Calculated properties

Formula, Space group, Case, lab value, Method, Remark, Result
FeGe2, #140, "Fe-site Au (AuFe), 1 in 8", -, DFT-PBEsol, -, N(E) within ~0.4 eV of E_F 0.566 states/eV per atom; near-E_F spin polarization -26.24 %; cell spin magnetic moment 6.702 μ_B; largest local magnetic moment (spin contribution) 1.438 μ_B
PtNp, #63, "(010) surface plane, 15.4 Å film", -, DFT (LDA), -, E_vac − E_F 3.33 eV
MgSr3N, #221, "N-site O (ON), 1 in 8", -, DFT-r2SCAN, doubtful, substitution energy E_sub -4.16 eV
GaRh2Mn, #225, -, -, r2SCAN+rVV10, -, N(E) within ~0.4 eV of E_F 0.572 states/eV per atom; near-E_F spin polarization 61.43 %; largest local magnetic moment (spin contribution) 3.814 μ_B
ZrSe2I2, -, "Hf substituting for Zr in a sheet, 16.7% Hf", -, DFT-PBEsol, -, electron affinity 4.45 eV
Ti2CoPd, P4/mmm, -, -, DFT-PBEsol, -, bulk modulus B_0 178 GPa
MoCaSr2O6, #14, -, "band gap 2.7 eV (powder, diffuse reflectance)", DFT-HSE06, -, theoretical maximum gap around the Fermi energy 3.872 eV; theoretical gap between the highest occupied and lowest unoccupied levels 3.872 eV
MnMgP, #129, "(100) surface plane, 7.4 Å film", -, DFT (LDA), -, N(E) within ~0.2 eV of E_F 0.792 states/eV per atom; near-E_F spin polarization -9.85 %; largest local magnetic moment (spin contribution) 2.667 μ_B